First-principles data

| crystal | space group | system | experiment | functional | result |
|---|---|---|---|---|---|
| Ba2TaN3 | C2/c | - | - | r2SCAN | r2SCAN electronic dielectric constant 5.72 |
| RbCeTe2 | R-3m | - | volume = 39.57 Å³/atom (diffraction) | r2SCAN | volume 40.7 Å3/atom |
| AgZn3 | P6_3/mmc | - | - | PBEsol | electron-phonon resistivity at 300 K along the direction of highest conductivity 4.60 μΩ·cm; resistivity anisotropy ρ_max/ρ_min 1.09; Ziman resistivity ρe-ph at T = 77 K 0.94 μΩ·cm; phonon-limited TCR at 300 K 0.35 % per K; electron momentum relaxation time at 300 K (Drude model) 12.5 fs; plasma frequency (PBEsol) 8.95 eV |
| ThRhSb | F-43m | - | - | r2SCAN+rVV10 | calculated density 10.18 g/cm³; ΔE vs. competing phases -100 meV per atom; atomization energy per atom 6.15 eV atom⁻¹ |
| potassium hexafluorotitanate (K2TiF6) | P-3m1 | - | - | r2SCAN+rVV10 | magnetization M 0.00 Bohr magnetons per atom |
| Ba2BiI | R-3m | - | - | HSE06 | computed energy band gap 1.36 eV |
| L21 Fe2NbAl | - | - | - | PBEsol, quasi-harmonic to first order | average linear thermal expansion coefficient at 300 K (PBEsol) 6.9 ppm/°C; PBEsol mean coefficient of linear thermal expansion (CLTE) between 300 and 1000 K 7.6 ppm/°C; GGA-PBEsol mean Grüneisen coefficient at 300 K 1.59 |
| orthorhombic platinum silicide | Pnma | - | PtSi (Pnma): plasma energy = 3.69 eV (film, IR ellipsometry) | r2SCAN, from the Fermi surface | ⟨ωp⟩ 4.84 eV |
| wulfenite (lead molybdate) | I4_1/a | - | formation enthalpy = -1051.9 kJ/mol (wulfenite, 298.15 K) | r2SCAN | formation enthalpy -1.97 eV atom⁻¹ |
| RbScO2 | P6_3/mmc | - | - | r2SCAN | lattice contribution to the thermal conductivity at 300 K, maximized over direction (Boltzmann equation, r2SCAN functional) 9.87 W m⁻¹ K⁻¹; phonon mean-free-path at a normalised accumulated thermal conductivity of 0.5 at 300 K (Peierls–Boltzmann equation, r²SCAN) 16.6 nm; average lattice thermal conductivity κL at 300 K without isotope scattering (Boltzmann transport equation, r2SCAN) 9.01 W m⁻¹ K⁻¹ |
| scheelite-type zirconium silicate | - | - | density = 5.19 g/cm³ (scheelite type) | r2SCAN | calculated density 5.15 g/cm³; ΔE vs. competing phases 69 meV per atom; atomization energy per atom 6.97 eV atom⁻¹ |
| LaCuCdP2 | P3m1 | gap: HSE06, wavelength: 589, thickness: 500 | - | an independent-particle absorption spectrum (r2SCAN, shifted to HSE06's gap) | computed absorption onset relative to the band gap 0.99 eV; spread of the absorption onset energy E_onset between polarisations 0.02 eV; optical absorption coefficient α at 589 nm 27.55 per μm; maximum theoretical power conversion efficiency (PCE) of a solar absorber layer 500 nm thick 8.1 %; RI at 589 nm 4.76; birefringence (λ = 589 nm) 0.313 |
| L21 Fe2VAl | - | - | - | r2SCAN | magnetization M 0.00 Bohr magnetons per atom |
| Heusler Ni2HfAl | - | - | - | PBEsol, fully quasi-harmonic | PBEsol orientation-averaged coefficient of linear thermal expansion α at 300 K in the full quasiharmonic approximation 11.4 ppm/°C |
| NbRuSb | F-43m | - | - | r2SCAN+rVV10, harmonic | r²SCAN maximum phonon frequency ω_max 301 cm⁻¹; frequency of the leading phonon instability in r²SCAN (negative, 0 if no mode is unstable) 0 cm⁻¹; lowest Γ-point optical phonon frequency (r2SCAN, negative if imaginary) 191 cm⁻¹; r2SCAN Sb-projected mean phonon frequency ⟨ω⟩ 163 cm⁻¹; one-dimensional root-mean-square displacement of antimony at 0 K from r2SCAN 0.0314 Å; r²SCAN average force constant of antimony 212 N/m |
| cesium hexafluorogermanate (Cs2GeF6) | P-3m1 | - | - | r2SCAN | static relative permittivity 6.1 |
| cesium hexafluorostannate (Cs2SnF6) | P-3m1 | - | - | r2SCAN | calculated density 4.78 g/cm³; ΔE vs. competing phases -66 meV per atom; atomization energy per atom 4.12 eV atom⁻¹ |
| cesium lead iodide (CsPbI3) | Cmcm | - | - | HSE06 | computed minimum vertical gap between the valence and conduction bands 3.08 eV |
| NaZnP | P4/nmm | - | - | HSE06 | computed minimum vertical gap between the valence and conduction bands 1.77 eV |
| Mo3Ir | Pm-3n | - | - | PET-OMAD, harmonic (on a structure that the potential relaxed and DFT didn't) | lowest zone-center optical phonon frequency (MLIP, imaginary shown as negative) 90 cm⁻¹; highest Γ-point phonon frequency without LO-TO splitting (machine-learning potential) 263 cm⁻¹; lowest phonon frequency at cell-doubling wavevectors from a machine-learning potential (negative if imaginary) 65 cm⁻¹; most negative phonon frequency (MLIP, 0 if no imaginary modes) 0 cm⁻¹; phonon ω_max (MLIP) 277 cm⁻¹; ⟨ωph⟩ (ML potential) 151 cm⁻¹ |
| L11 CoPt | R-3m | - | CoPt (P4/mmm): density = 15.5 g/cm³ (permanent magnet grade) | r2SCAN | calculated density 15.75 g/cm³; ΔE vs. competing phases 89 meV per atom; atomization energy per atom 5.23 eV atom⁻¹; total density of states (TDOS) at EF 0.88 per eV per atom |
| ThPt2Si2 | P4/nmm | - | - | r2SCAN | rms group velocity of electrons at the Fermi energy 6.19 10⁵ m/s |
| Ca2SbCl | R-3m | - | - | r2SCAN, of the electrons alone, at long wavelengths | birefringence 0.275; refractive index 2.443 |
| L21 ScNi2Al | - | - | - | PBEsol, Reuss's bound at 300 K | PBEsol Reuss bulk modulus KR at 300 K 138 GPa |
| sodium hexafluorotitanate (Na2TiF6) | P321 | - | - | r2SCAN+rVV10 | K0 38 GPa |
| LiNiH3 | Pm-3m | - | - | r2SCAN | formation enthalpy -0.29 eV atom⁻¹ |
| FeBi2 | I4/mcm | - | - | r2SCAN | magnetization M 0.00 Bohr magnetons per atom |
| Ca2BiCl | R-3m | gap: own, wavelength: 2000, thickness: 500 | - | r2SCAN+rVV10 | computed absorption onset relative to the band gap 0.21 eV; computed EP at the smallest direct gap 1.28 eV; spread of the absorption onset energy E_onset between polarisations 0.77 eV; optical absorption coefficient α at 2000 nm 0.00 per μm; maximum theoretical power conversion efficiency (PCE) of a solar absorber layer 500 nm thick 21.2 %; RI at 2000 nm 2.77 |
| ZrBeSi | P6_3/mmc | - | - | r2SCAN | volume 14.5 Å3/atom |
| CsCu2TaSe4 | Ama2 | - | - | r2SCAN+rVV10 | magnetization M 0.00 Bohr magnetons per atom |
| gamma titanium aluminide | - | - | formation enthalpy = -72.7 kJ/mol, or -0.377 eV per atom | PBEsol | formation enthalpy -0.40 eV atom⁻¹ |
| YAgZnP2 | P3m1 | - | - | BEEF-vdW | calculated density 5.43 g/cm³ |